First-principles data

formula  symmetry  system  method  result  experiment
ordered Mg0.75Zn0.25O  #139  F interstitial  the study of a defect (r²SCAN, against HSE06's band edges, with one trapped carrier's self-interaction removed)  defect formation energy (DFE) with EF at the center of the band gap, under defect-favoring growth conditions 4.62 eV; E_f(F_i) at EF = E_VBM + Eg/2 with μ_F at its elemental value 1.29 eV  -
trilead tetraoxide (Pb3O4)  #55  (210) facet  DFT-r2SCAN  surface formation energy 0.29 J/m^2  -
Zr4BN  #115  -  DFT-r2SCAN  cell volume per atom 17.6 Å³/atom  -
Mn5Si  C2/m  -  DFT-r2SCAN  E_form -0.11 eV per atom  -
ordered Li2Cd0.5Zn0.5In2Se2S3  #11  -  DFT-r2SCAN  shear modulus G 16 GPa; E-modulus 41 GPa  -
Nb2Se  P4/nmm  (001) surface  DFT-r2SCAN  work function φ 4.02 eV  -
W3Co3C  Fd-3m  (100) surface  DFT-r2SCAN  surface formation energy 3.35 J/m^2  -
RbLi11TaSb3S16  #2  -  DFT-PBEsol  mass density 2.75 g/cm³  -
La7Ni16  #121  -  DFT-PBEsol  total magnetic moment per atom 0.00 μ_B/atom  -
AlSiCN  #31  -  DFT-HSE06  computed Eg (direct) 4.78 eV  -
B2 HfCo  #221  -  DFT-r2SCAN  maximum local moment m_max 1.44 μB; Js 0.35 T; unsigned degree of spin polarisation at EF 63 %; energy of the lowest non-ferromagnetic order relative to the ferromagnetic state 34.1 meV per magnetic atom  -
cubic perovskite SrCoO3  Pm-3m  -  DFT-r2SCAN  cell volume per atom 10.9 Å³/atom  volume 11.23 Å³/atom (diffraction)